With r2SCAN meta-GGA, we obtain for tetragonal AuCd4 (space group No. 139) a density of states within about 0.2 eV of the Fermi level of 0.362 states/eV per atom.
Calculations on monoclinic C8H8N2O2 (space group No. 15) with rVV10 yield a mean electron effective mass of 2.16 m_e.
Calculations on hexagonal CuZn2Ge (space group No. 194) with vdW-DF-C09 (remark: doubtful: it includes the strain energy of another functional's geometry) yield a formation energy of 0.12 eV/atom.
Calculations on tetragonal Sr2CrTaO6 (space group No. 124) with DFT (PBEsol) (remark: not the ground state; doubtful: the gap is so narrow that the bands may be inverted) yield a mean electron effective mass of 0.58 m_e.
Calculations on trigonal LaHfNbO6 (space group No. 149) with r2SCAN meta-GGA yield a density of 6.559 g/cm³, a mean distance to the nearest neighbour of 2.054 Å, a lattice constant a of 5.382 Å, a lattice constant c of 5.110 Å and a mean distance from the Nb site to its 6 nearest neighbours of 1.994 Å.
Calculations on rhombohedral GaSc7N8 (space group No. 166) with SevenNet-0 (machine-learned potential) yield a bulk modulus of 188 GPa.
Calculations on L12-ordered CoPt3 (+0.75% uniaxial strain along [110]) with DFT (PBEsol) yield a volume of 14.1 Å³/atom. Experimentally, unstrained CoPt3 (Pm-3m) has a volume of 14.06 Å³/atom (diffraction).
Calculations on tetragonal ZrNb2Mn3 (space group No. 139) with DFT (PBEsol) yield a formation energy of -0.13 eV/atom.